Calculated properties

YAlO3 (#62) was studied in r2SCAN, where its lattice thermal conductivity along a at 300 K by the Boltzmann equation in r2SCAN equals 9.97 W/(m K), its lattice thermal conductivity along b at 300 K by the Boltzmann equation in r2SCAN equals 12.37 W/(m K), its lattice thermal conductivity along c at 300 K by the Boltzmann equation in r2SCAN equals 11.72 W/(m K), its free path beyond which half of the heat is carried at 300 K by the Boltzmann equation in r2SCAN equals 85.5 nm, its mean lattice thermal conductivity with one isotope of each element at 300 K by the Boltzmann equation in r2SCAN equals 11.37 W/(m K) and its share of the heat-carrying phonons' scattering that is by four-phonon collisions at 300 K by the Boltzmann equation in r2SCAN equals 3.3 %. Measurements on YAlO3 (Pnma) find a thermal conductivity of 11 W/(m K) (orthorhombic, single crystal, 300 K, undoped) and a thermal conductivity of 11 W/(m K) (orthorhombic).
filled skutterudite CeRu4As12 was studied in r2SCAN (remark: without scattering by electrons or spins; metallic, and in good metals electrons carry most of the heat; the lattice part leaves out scattering by electrons, so may be too high), where its lattice thermal conductivity along a at 300 K by the Boltzmann equation in r2SCAN equals 6.58 W/(m K), its lattice thermal conductivity along b at 300 K by the Boltzmann equation in r2SCAN equals 6.58 W/(m K), its lattice thermal conductivity along c at 300 K by the Boltzmann equation in r2SCAN equals 6.58 W/(m K), its mean lattice thermal conductivity with one isotope of each element at 300 K by the Boltzmann equation in r2SCAN equals 6.70 W/(m K) and its lattice thermal conductivity in its best direction at 300 K by the Boltzmann equation in r2SCAN equals 6.58 W/(m K).
Ag2InAlSe2S2 (#5) was studied in r2SCAN, where its lattice thermal conductivity along a at 300 K by the Boltzmann equation in r2SCAN equals 0.55 W/(m K), its lattice thermal conductivity along b at 300 K by the Boltzmann equation in r2SCAN equals 0.48 W/(m K), its lattice thermal conductivity along c at 300 K by the Boltzmann equation in r2SCAN equals 0.63 W/(m K), its free path beyond which half of the heat is carried at 300 K by the Boltzmann equation in r2SCAN equals 5.9 nm, its mean lattice thermal conductivity with one isotope of each element at 300 K by the Boltzmann equation in r2SCAN equals 0.55 W/(m K) and its share of the heat-carrying phonons' scattering that is by four-phonon collisions at 300 K by the Boltzmann equation in r2SCAN equals 35.7 %.
GeSi3O8 (P3221) was studied in r2SCAN, where its lattice thermal conductivity along a at 300 K by the Boltzmann equation in r2SCAN equals 3.38 W/(m K), its lattice thermal conductivity along b at 300 K by the Boltzmann equation in r2SCAN equals 3.38 W/(m K), its lattice thermal conductivity along c at 300 K by the Boltzmann equation in r2SCAN equals 7.90 W/(m K), its free path beyond which half of the heat is carried at 300 K by the Boltzmann equation in r2SCAN equals 42.9 nm, its mean lattice thermal conductivity with one isotope of each element at 300 K by the Boltzmann equation in r2SCAN equals 4.95 W/(m K) and its share of the heat-carrying phonons' scattering that is by four-phonon collisions at 300 K by the Boltzmann equation in r2SCAN equals 28.0 %.
BeSiAsP (#9) was studied in r2SCAN, where its lattice thermal conductivity along a at 300 K by the Boltzmann equation in r2SCAN equals 74.58 W/(m K), its lattice thermal conductivity along b at 300 K by the Boltzmann equation in r2SCAN equals 74.69 W/(m K), its lattice thermal conductivity along c at 300 K by the Boltzmann equation in r2SCAN equals 79.97 W/(m K), its free path beyond which half of the heat is carried at 300 K by the Boltzmann equation in r2SCAN equals 559.5 nm, its mean lattice thermal conductivity with one isotope of each element at 300 K by the Boltzmann equation in r2SCAN equals 76.70 W/(m K) and its share of the heat-carrying phonons' scattering that is by four-phonon collisions at 300 K by the Boltzmann equation in r2SCAN equals 5.0 %.
Li3VSe4 (#215) was studied in r²SCAN+rVV10, where its lattice thermal conductivity along a at 300 K by the Boltzmann equation in r2SCAN equals 1.00 W/(m K), its lattice thermal conductivity along b at 300 K by the Boltzmann equation in r2SCAN equals 1.00 W/(m K), its lattice thermal conductivity along c at 300 K by the Boltzmann equation in r2SCAN equals 1.00 W/(m K), its free path beyond which half of the heat is carried at 300 K by the Boltzmann equation in r2SCAN equals 12.8 nm, its mean lattice thermal conductivity with one isotope of each element at 300 K by the Boltzmann equation in r2SCAN equals 1.01 W/(m K) and its share of the heat-carrying phonons' scattering that is by four-phonon collisions at 300 K by the Boltzmann equation in r2SCAN equals 48.0 %.
Within r2SCAN, BeB2C2 (Pmmn) is found to have a lattice thermal conductivity along a at 300 K by the Boltzmann equation in r2SCAN of 164.16 W/(m K), a lattice thermal conductivity along b at 300 K by the Boltzmann equation in r2SCAN of 42.71 W/(m K), a lattice thermal conductivity along c at 300 K by the Boltzmann equation in r2SCAN of 159.64 W/(m K), a free path beyond which half of the heat is carried at 300 K by the Boltzmann equation in r2SCAN of 175.3 nm, a mean lattice thermal conductivity with one isotope of each element at 300 K by the Boltzmann equation in r2SCAN of 130.45 W/(m K) and a share of the heat-carrying phonons' scattering that is by four-phonon collisions at 300 K by the Boltzmann equation in r2SCAN of 3.6 %.
Within r2SCAN, cubic BP is found to have a lattice thermal conductivity along a at 300 K by the Boltzmann equation in r2SCAN of 470.26 W/(m K), a lattice thermal conductivity along b at 300 K by the Boltzmann equation in r2SCAN of 470.26 W/(m K), a lattice thermal conductivity along c at 300 K by the Boltzmann equation in r2SCAN of 470.26 W/(m K), a free path beyond which half of the heat is carried at 300 K by the Boltzmann equation in r2SCAN of 633.4 nm, a mean lattice thermal conductivity with one isotope of each element at 300 K by the Boltzmann equation in r2SCAN of 523.77 W/(m K) and a share of the heat-carrying phonons' scattering that is by four-phonon collisions at 300 K by the Boltzmann equation in r2SCAN of 2.0 %. In the lab, it shows a thermal conductivity of 490 W/(m K) and a thermal conductivity of 500 W/(m K) (cubic, 298 K).
luzonite-type InGa3As4 was studied in r²SCAN+rVV10, where its lattice thermal conductivity along a at 300 K by the Boltzmann equation in r2SCAN equals 24.37 W/(m K), its lattice thermal conductivity along b at 300 K by the Boltzmann equation in r2SCAN equals 24.37 W/(m K), its lattice thermal conductivity along c at 300 K by the Boltzmann equation in r2SCAN equals 24.37 W/(m K), its free path beyond which half of the heat is carried at 300 K by the Boltzmann equation in r2SCAN equals 251.4 nm, its mean lattice thermal conductivity with one isotope of each element at 300 K by the Boltzmann equation in r2SCAN equals 24.58 W/(m K) and its share of the heat-carrying phonons' scattering that is by four-phonon collisions at 300 K by the Boltzmann equation in r2SCAN equals 11.1 %.
Within r²SCAN+rVV10, Mg4ZnTe5 (#160) is found to have a lattice thermal conductivity along a at 300 K by the Boltzmann equation in r2SCAN of 9.09 W/(m K), a lattice thermal conductivity along b at 300 K by the Boltzmann equation in r2SCAN of 9.09 W/(m K), a lattice thermal conductivity along c at 300 K by the Boltzmann equation in r2SCAN of 7.61 W/(m K), a free path beyond which half of the heat is carried at 300 K by the Boltzmann equation in r2SCAN of 72.0 nm, a mean lattice thermal conductivity with one isotope of each element at 300 K by the Boltzmann equation in r2SCAN of 8.92 W/(m K) and a share of the heat-carrying phonons' scattering that is by four-phonon collisions at 300 K by the Boltzmann equation in r2SCAN of 17.0 %.
BaMg2(PO4)2 (#148) was studied in r2SCAN, where its lattice thermal conductivity along a at 300 K by the Boltzmann equation in r2SCAN equals 5.86 W/(m K), its lattice thermal conductivity along b at 300 K by the Boltzmann equation in r2SCAN equals 5.86 W/(m K), its lattice thermal conductivity along c at 300 K by the Boltzmann equation in r2SCAN equals 2.23 W/(m K), its free path beyond which half of the heat is carried at 300 K by the Boltzmann equation in r2SCAN equals 10.1 nm, its mean lattice thermal conductivity with one isotope of each element at 300 K by the Boltzmann equation in r2SCAN equals 4.70 W/(m K) and its share of the heat-carrying phonons' scattering that is by four-phonon collisions at 300 K by the Boltzmann equation in r2SCAN equals 8.5 %.
LiGaSe2 (I-42d) was studied in r²SCAN+rVV10, where its lattice thermal conductivity along a at 300 K by the Boltzmann equation in r2SCAN equals 8.93 W/(m K), its lattice thermal conductivity along b at 300 K by the Boltzmann equation in r2SCAN equals 8.93 W/(m K), its lattice thermal conductivity along c at 300 K by the Boltzmann equation in r2SCAN equals 13.15 W/(m K), its free path beyond which half of the heat is carried at 300 K by the Boltzmann equation in r2SCAN equals 135.8 nm, its mean lattice thermal conductivity with one isotope of each element at 300 K by the Boltzmann equation in r2SCAN equals 10.75 W/(m K) and its share of the heat-carrying phonons' scattering that is by four-phonon collisions at 300 K by the Boltzmann equation in r2SCAN equals 14.4 %.
Ge2SiP3 (#12) was studied in r²SCAN+D4, where its lattice thermal conductivity along a at 300 K by the Boltzmann equation in r2SCAN equals 8.43 W/(m K), its lattice thermal conductivity along b at 300 K by the Boltzmann equation in r2SCAN equals 61.83 W/(m K), its lattice thermal conductivity along c at 300 K by the Boltzmann equation in r2SCAN equals 12.37 W/(m K), its share of the heat-carrying phonons' scattering that is by four-phonon collisions at 300 K by the Boltzmann equation in r2SCAN equals 6.0 %, its free path beyond which half of the heat is carried at 300 K by the Boltzmann equation in r2SCAN equals 143.5 nm and its mean lattice thermal conductivity with one isotope of each element at 300 K by the Boltzmann equation in r2SCAN equals 33.18 W/(m K).
Within r2SCAN, clinopyroxene ZnSiO3 is found to have a lattice thermal conductivity along a at 300 K by the Boltzmann equation in r2SCAN of 2.27 W/(m K), a lattice thermal conductivity along b at 300 K by the Boltzmann equation in r2SCAN of 2.07 W/(m K), a lattice thermal conductivity along c at 300 K by the Boltzmann equation in r2SCAN of 5.01 W/(m K), a free path beyond which half of the heat is carried at 300 K by the Boltzmann equation in r2SCAN of 7.6 nm, a mean lattice thermal conductivity with one isotope of each element at 300 K by the Boltzmann equation in r2SCAN of 3.36 W/(m K) and a share of the heat-carrying phonons' scattering that is by four-phonon collisions at 300 K by the Boltzmann equation in r2SCAN of 16.7 %.
Within r2SCAN, MgAl2SiN4 (#121) is found to have a lattice thermal conductivity along a at 300 K by the Boltzmann equation in r2SCAN of 125.91 W/(m K), a lattice thermal conductivity along b at 300 K by the Boltzmann equation in r2SCAN of 125.91 W/(m K), a lattice thermal conductivity along c at 300 K by the Boltzmann equation in r2SCAN of 119.09 W/(m K), a free path beyond which half of the heat is carried at 300 K by the Boltzmann equation in r2SCAN of 169.7 nm, a mean lattice thermal conductivity with one isotope of each element at 300 K by the Boltzmann equation in r2SCAN of 131.76 W/(m K) and a share of the heat-carrying phonons' scattering that is by four-phonon collisions at 300 K by the Boltzmann equation in r2SCAN of 1.8 %.
Within r2SCAN, ZrCoBi (F-43m) is found to have a lattice thermal conductivity along a at 300 K by the Boltzmann equation in r2SCAN of 17.20 W/(m K), a lattice thermal conductivity along b at 300 K by the Boltzmann equation in r2SCAN of 17.20 W/(m K), a lattice thermal conductivity along c at 300 K by the Boltzmann equation in r2SCAN of 17.20 W/(m K), a free path beyond which half of the heat is carried at 300 K by the Boltzmann equation in r2SCAN of 59.9 nm, a mean lattice thermal conductivity with one isotope of each element at 300 K by the Boltzmann equation in r2SCAN of 17.51 W/(m K) and a share of the heat-carrying phonons' scattering that is by four-phonon collisions at 300 K by the Boltzmann equation in r2SCAN of 3.8 %. Measurements on it find a thermal conductivity of 9 W/(m K) (polycrystal, 295 K, less the electrons' part).